DFT results

MACE-MPA-0 (machine-learned potential) gives Al5PAs4 [#8] a shear modulus (Hill average) of 36.67 GPa, a Young's modulus (Hill average) of 96.44 GPa, a Poisson's ratio (Hill average) of 0.315, a Vickers hardness (empirical estimate) of 5.537 GPa, a longitudinal speed of sound in a polycrystal of 6.329 km/s and a transverse speed of sound in a polycrystal of 3.289 km/s. GGA-PBE predicts that LaYTa2O8 [#3] has a calculated smallest direct gap of 4.208 eV. r²SCAN predicts that AgCrS2 [#160] (biaxial ε∥ = +2%, (0001) plane) has a largest spin moment on one atom of 2.802 μB, an energy relative to the unstrained cell of 6.102 meV/atom and a mean in-plane stress, positive in tension of 2.601 GPa. Experiment gives AgCrS2 (R3m) an ordered moment of 2.66 μB (for Cr, at 1.5 K, by neutron diffraction, on a powder). GGA-PBE gives Pb3ZrTi2O9 [#35] (at a pressure of 7.5 GPa) (remark: doubtful) a lattice constant b of 16.74 Å and a shortest distance from Zr to its first shell of neighbours of 1.982 Å. AM05 predicts that Mn5Pt3Ni2 [#123] has a density of states within about 0.2 eV of the Fermi level of 0.654 states/eV per atom, a spin polarisation near the Fermi level of -30.78 % and a largest spin moment on one atom of 3.716 μB. GFN1-xTB (tight binding) predicts that SnSi7C4Ge4 [#156] has a volume of 17 Å³ per atom. GFN1-xTB (tight binding) predicts that Ga3Al3As5Sb [#156] has a volume of 24 Å³ per atom. DFT-LDA predicts that B2NSb [#187] has a volume of 17 Å³ per atom. r2SCAN+rVV10 predicts that Ta3Si3C5 [#8] has a density of states within about 0.4 eV of the Fermi level of 0.168 states/eV per atom. SevenNet-l3i5 (machine-learned potential) predicts that NiWMoAl [#216] (remark: without LO-TO splitting) has a highest zone-center phonon frequency of 252 cm⁻¹. PET-OMat-S (machine-learned potential) gives ScSbSeTe2 [#8] (remark: without LO-TO splitting) a highest zone-center phonon frequency of 240 cm⁻¹. GGA-PBE gives HfZr2TiO8 [#82] a hole mass (harmonic mean over directions) of 1.620 m_e. DFT-LDA predicts that a 2D form of ZrTiSnS6 (at the lattice parameters of ZrTiSnSe6) has a calculated smallest direct gap of 1.042 eV. DFT-LDA predicts that Hg2STe [#160] has a density of states within about 0.2 eV of the Fermi level of 0.098 states/eV per atom, a shear modulus (Hill average) of 13.28 GPa, a Young's modulus (Hill average) of 36.77 GPa, an elastic constant C11 of 75.43 GPa, an elastic constant C12 of 41.44 GPa and an elastic constant C13 of 39.07 GPa. GGA-PBE predicts that LaNaOS [#129] has a volume of 20 Å³ per atom. GGA-PBEsol predicts that Pb3Nb2O8 [C2] (on the lattice of Pb3V2O8) has a mean distance to the nearest neighbour of 1.982 Å and a mean distance from the Nb site to its 4 nearest neighbours of 1.860 Å. r²SCAN predicts that AgCd2CCl [#25] (ordered Pmm2 structure) has a volume of 18 Å³ per atom. DFT-LDA gives WMo3Te8 [#25] (biaxial ε∥ = +1%, (010) plane) a calculated smallest direct gap of 0.817 eV. GGA-PBEsol gives Si3GeAs4SeO [#1] a volume of 23 Å³ per atom. r²SCAN gives Zn2CdSe3 [#36] a formation energy of -0.8 eV per atom. GGA-PBEsol predicts that Hf3Zr2C4N [#8] ((100) plane strained biaxially by -3%, remaining dimensions unchanged) has a calculated band gap of 0.0 eV. GGA-PBEsol predicts that BeGeBi2 [#156] has a volume of 28 Å³ per atom. Stillinger-Weber (force field) predicts that Cd5S4Te [#160] (+0.75% uniaxial deformation along [0001]) has a volume of 27 Å³ per atom. GGA-PBE gives LaAlTa2S8 [#8] ((001) plane strained biaxially by -3%, remaining dimensions unchanged) a mean distance to the nearest neighbour of 2.323 Å, a shortest distance from La to its first shell of neighbours of 2.847 Å and a longest distance from La to its first shell of neighbours of 3.028 Å. GGA-PBE gives Al3InAs4 [#215] (-1% uniaxial deformation along [110]) a density of 4.153 g/cm³, a mean distance to the nearest neighbour of 2.504 Å, a shortest distance from Al to its first shell of neighbours of 2.486 Å, a longest distance from Al to its first shell of neighbours of 2.494 Å and a mean transverse strain of 0.251 %. B3LYP predicts that Y2InAl2N5 [R3m] (on the lattice of Sc2InAl2N5) has a calculated band gap of 1.8 eV. GGA-PBEsol gives CuSn4 [#68] a lattice constant a of 6.289 Å, a lattice constant b of 11.82 Å, a lattice constant c of 6.278 Å, a density of 7.662 g/cm³ and a mean distance to the nearest neighbour of 2.754 Å. MACE-MPA-0+D3(BJ) (machine-learned potential) predicts that cubic CsO4Cl (+1% uniaxial deformation along [110]) has a volume of 21 Å³ per atom. When unstrained CsO4Cl (F-43m) is measured, the volume is 21.01 Å³/atom (diffraction). r2SCAN+rVV10 predicts that Ba2FeNbO6 [#123] (biaxial ε∥ = -1%, (110) plane) (remark: not the ground state) has a calculated band gap of 0.0 eV. MACE-MPA-0+D3(BJ) (machine-learned potential) gives LaSc2N3 [#164] a lowest optical phonon at the zone centre (negative if imaginary) of 102.0 cm⁻¹. r²SCAN gives TaPtSe4 [P2/m] a density of states within about 0.2 eV of the Fermi level of 0.511 states/eV per atom. SCAN gives K3NaFeCl6 [#166] a net magnetic moment of 0.4 μB per atom.